Within r²SCAN+U, TlCe(SO₄)₂ (space group R3̄m) is found to have a mean atomic volume of 14.3 Å³ per atom.
Within r2SCAN meta-GGA, YCu₄As₂ (space group P4₂/mnm) is found to have a mean atomic volume of 15.3 Å³ per atom.
Within r2SCAN meta-GGA, Ni₃Pd₂Cu (space group C2/m) is found to have a mean atomic volume of 12.3 Å³ per atom.
TaFeB₂ (space group Pnma) was studied in r2SCAN meta-GGA, where its mean atomic volume equals 9.7 Å³ per atom.
MoRh₆In (space group P4/mmm) was studied in r2SCAN meta-GGA, where its mean atomic volume equals 14.6 Å³ per atom.
Within r²SCAN+rVV10, CsGeBr₂F (space group Cm) is found to have a mean atomic volume of 31.3 Å³ per atom.
La₂Rh₄ZnSi₃ (space group P4̄m2) was studied in r2SCAN meta-GGA, where its mean atomic volume equals 17.7 Å³ per atom.
Pd₈Ag₂Bi (space group C2/m) was studied in r2SCAN meta-GGA, where its mean atomic volume equals 16.1 Å³ per atom.
Within r2SCAN meta-GGA, Sr₂PdPt₃Ga₄ (space group P4̄m2) is found to have a mean atomic volume of 19.8 Å³ per atom.
Within r²SCAN+rVV10, C₁₄H₁₀Br₂CoN₂S₂ (space group P2/c) is found to have a mean atomic volume of 12.1 Å³ per atom.
Within r²SCAN+rVV10, BiScBr6 (space group C2) is found to have a mean atomic volume of 32.8 Å³ per atom.
Within r²SCAN+U+rVV10, Ca₂PbCoCl₈ (space group P2/m) is found to have a mean atomic volume of 26.3 Å³ per atom.
Within r2SCAN meta-GGA, Cr₁₂P₇ (space group P6̄) is found to have a mean atomic volume of 12.8 Å³ per atom.
Within r2SCAN meta-GGA, ordered Hf₀.₅Zr₀.₅Ni (space group Amm2) is found to have a mean atomic volume of 16.3 Å³ per atom.
TlPbDyBr6 (space group P-31c) was studied in r²SCAN+rVV10, where its mean atomic volume equals 36.9 Å³ per atom.
Mg6PdAg3 (space group P21/m) was studied in r2SCAN meta-GGA, where its mean atomic volume equals 18.2 Å³ per atom.
Li₂CaSi (space group Pmmn) was studied in r2SCAN meta-GGA, where its mean atomic volume equals 20.8 Å³ per atom.
Na₂MgSn (space group P6₃/mmc) was studied in r2SCAN meta-GGA, where its mean atomic volume equals 27.6 Å³ per atom. In experiments on it, the volume is 27.85 Å³/atom (293 K, diffraction).
Within r²SCAN+rVV10, C₁₆H₂₀O (space group P1̄) is found to have a mean atomic volume of 8.0 Å³ per atom.
Within r2SCAN meta-GGA, Y₃NiIn₂Ga₃ (space group P6̄2m) is found to have a mean atomic volume of 21.2 Å³ per atom.
Within r2SCAN meta-GGA, YScIr2 (space group P4/mmm) is found to have a mean atomic volume of 18.2 Å³ per atom.
Rh₃In₂Se₂ (space group R3̄m) was studied in r2SCAN meta-GGA, where its mean atomic volume equals 18.8 Å³ per atom.
MoIrZn₂ (space group P4mm) was studied in r2SCAN meta-GGA, where its mean atomic volume equals 14.2 Å³ per atom.
Ti₄PdCu (space group Cmmm) was studied in r2SCAN meta-GGA, where its mean atomic volume equals 15.7 Å³ per atom.